First-principles data

Within r2SCAN, MgTeO4 (space group I41md) is found to have a volumetric mass density of 5.41 g/cm3, an energy above the convex hull of competing phases of 47 meV atom⁻¹ and a cohesive energy of the solid of 4.28 eV/atom.

Li5NBr2 (space group No. 71) was studied in r2SCAN, where its static dielectric constant κ equals 7.7.

Within r²SCAN+rVV10, InSb3Te2 (space group P-3m1) is found to have an α_sol (flat surface) of 18 %, a plasmonic quality factor −ε1/ε2 at 633 nm of 1.11, a reflectance at 633 nm of 81 %, a luminous transmittance in daylight (10 nm film) of 14 %, a reflectance contrast between polarisations at 633 nm of 1 points and an imaginary part of the interband dielectric function averaged over 800–2500 nm of 113.9.

Within HSE06, KClF2 (space group No. 166) is found to have an ion-clamped dielectric constant of 2.26, a frequency of the softest optical mode at the Brillouin-zone center of 62 cm-1 and a highest zone-centre phonon wavenumber with the longitudinal-optical (LO) correction of 635 cm-1.

CuCa2PBr2 (space group No. 194) was studied in an independent-particle absorption spectrum (r²SCAN+rVV10, shifted to HSE06's gap), where its birefringence at 589 nm equals 0.447, its n at 589 nm equals 2.58 and its computed absorption onset relative to the band gap equals 0.72 eV.

Within r²SCAN+rVV10, for the best-conducting or the mean polarisation, Ac2SrTe7 (space group No. 65) is found to have a lowest plasmon excitation energy (polarization-averaged or polarized along the best-conducting direction) of 2.38 eV.

Within r2SCAN, InNaSe2 (space group No. 166) is found to have a volumetric mass density of 5.10 g/cm3, an energy above the convex hull of competing phases of -45 meV atom⁻¹ and a cohesive energy of the solid of 3.14 eV/atom.

Within r2SCAN, B2CN (space group No. 115) is found to have a volumetric mass density of 3.15 g/cm3, an energy above the convex hull of competing phases of 325 meV atom⁻¹, a cohesive energy of the solid of 6.60 eV/atom and a N(EF) of 0.14 per eV per atom.

Within HSE06, CrS (chromium(II) sulfide) (space group No. 57) is found to have a V/N of 16.9 Å³/atom. Experimentally, CrS (P63/mmc) has a volume of 14.81 Å³/atom (diffraction).

Within r²SCAN+rVV10, Mg2CuIBr4 (space group No. 11) is found to have a volumetric mass density of 4.34 g/cm3, an energy above the convex hull of competing phases of 28 meV atom⁻¹ and a cohesive energy of the solid of 3.20 eV/atom.

In3AsTe3 (space group No. 25) was studied in HSE06, where its computed bandgap energy equals 0.48 eV.

NiP3 (space group Im-3) was studied in r2SCAN, where its direction-averaged CLTE at 300 K (full QHA with r2SCAN) equals 8.5 ×10⁻⁶ K⁻¹ and its fraction of the positive contribution to thermal expansion canceled by modes with negative Grüneisen parameters at 300 K (r2SCAN) equals 0.0 %.

PtGe2O6 (space group No. 162) was studied in r2SCAN, where its volumetric mass density equals 8.31 g/cm3, its energy above the convex hull of competing phases equals 77 meV atom⁻¹ and its cohesive energy of the solid equals 4.73 eV/atom.

Within r²SCAN+rVV10, Hg3AsSe4Br (space group P63mc) is found to have a computed Kane energy EP of the lowest direct interband transition of 5.92 eV.

Within PBE, B2 BePd is found to have a volumetric mass density of 8.47 g/cm3, an energy above the convex hull of competing phases of -139 meV atom⁻¹, a cohesive energy of the solid of 4.30 eV/atom and a N(EF) of 0.49 per eV per atom. When it is measured, the density is 8.54 g/cm³ (X-ray density).

Al2SeS4 (space group No. 87) was studied in HSE06, where its computed bandgap energy equals 2.87 eV.

NaLuS2 (sodium lutetium sulfide) (space group No. 166) (temperature: 300) was studied in Boltzmann equation in PET-MAD, on a structure that the potential relaxed and DFT didn't, where its Tr(κL)/3 at 300 K (BTE, ML interatomic potential) equals 5.27 W m-1 K-1, its highest principal lattice thermal conductivity at 300 K from the Peierls–Boltzmann equation with a machine-learned force field equals 6.42 W m-1 K-1, its phonon thermal conductivity κph in the direction where it is lowest, from the Boltzmann equation with an ML potential at 300 K equals 2.99 W m-1 K-1, its anisotropy factor κ_lat(max)/κ_lat(min) at T = 300 K from the BTE with MLIP force constants equals 2.15, its Tr(κL)/3 of the isotope-pure crystal at 300 K from the phonon Boltzmann equation with an ML interatomic potential equals 5.29 W m-1 K-1 and its mean relative phonon linewidth at 300 K (BTE, machine-learning potential) equals 1.6 %.

Hg(NH2)Cl (mercuric amidochloride) (space group No. 51) was studied in r²SCAN+D3, where its volumetric mass density equals 5.58 g/cm3 and its energy above the convex hull of competing phases equals 123 meV atom⁻¹. In experiments on Hg(NH2)Cl (phase not stated), the density is 5.38 g/cm³ (298 K).

ZnTl4Cl6 (space group No. 167) was studied in r²SCAN+rVV10, where its volumetric mass density equals 5.89 g/cm3, its energy above the convex hull of competing phases equals 38 meV atom⁻¹ and its cohesive energy of the solid equals 2.98 eV/atom.

K2RbTe3 (space group No. 63) was studied in r²SCAN+rVV10, where its formation enthalpy equals -0.97 eV/atom.

Within HSE06, ordered GeBr0.5Cl1.5 (space group No. 7) is found to have a computed bandgap energy of 3.73 eV.

AuCrTeSe (space group R3m) was studied in HSE06, where its largest local moment equals 3.10 μ_B, its μ_0M_s equals 0.00 T and its ferromagnetic stabilization energy relative to the lowest competing magnetic order equals -1 meV per magnetic atom.

Within PBEsol, for the best-conducting or the mean polarisation, CsRbAu (space group Cmcm) (wavelength: 555, thickness: 200) (remark: above a zero of ε1 at 0.77 eV that is too damped to count) is found to have a lowest plasmon excitation energy (polarization-averaged or polarized along the best-conducting direction) of 4.15 eV.

Within r²SCAN+rVV10, for the best-conducting or the mean polarisation, In2CaTe3 (space group No. 71) is found to have a lowest plasmon excitation energy (polarization-averaged or polarized along the best-conducting direction) of 1.42 eV.

Within r²SCAN+rVV10, AuNaSe (space group No. 67) is found to have a frequency of the softest optical mode at the Brillouin-zone center of 46 cm-1 and a highest zone-centre phonon wavenumber with the longitudinal-optical (LO) correction of 258 cm-1.

cubic lanthanum trihydride was studied in r2SCAN, where its V/N equals 10.8 Å³/atom.

Within HSE06, double perovskite BiYBa2O6 (space group No. 225) is found to have a computed minimum direct band gap of 3.86 eV.

InS2H (space group No. 11) was studied in r2SCAN, where its formation enthalpy equals -0.51 eV/atom.

Within r²SCAN+rVV10, ThPb2Ge2O8 (space group No. 12) is found to have a volumetric mass density of 8.08 g/cm3 and a cohesive energy of the solid of 5.57 eV/atom.

Within HSE06+D3, MoSe2 (molybdenum diselenide) (space group No. 12) is found to have a formation enthalpy of -0.62 eV/atom. Experimentally, MoSe2 (P63/mmc) has a formation enthalpy of -234.2 kJ/mol (powder, 298.15 K, fluorine-combustion calorimetry).

Within r²SCAN+rVV10, HfCuCsSe3 (space group No. 63) is found to have a volumetric mass density of 6.51 g/cm3 and a cohesive energy of the solid of 4.60 eV/atom.

Ga3Rh (space group No. 136) was studied in r²SCAN+D4, where its signed spin polarisation of the current (majority +, minority −) equals 0.0 %, its root-mean-square Fermi speed ⟨v_F²⟩^(1/2) equals 3.83 10⁵ m/s, its lowest Drude plasma frequency in any crystal direction equals 1.46 eV, its largest principal plasma frequency equals 2.24 eV, its resistivity–mean free path product equals 63.7 10⁻¹⁶ Ω m² and its resistivity–mean free path product along the most favorable axis equals 41.2 10⁻¹⁶ Ω m².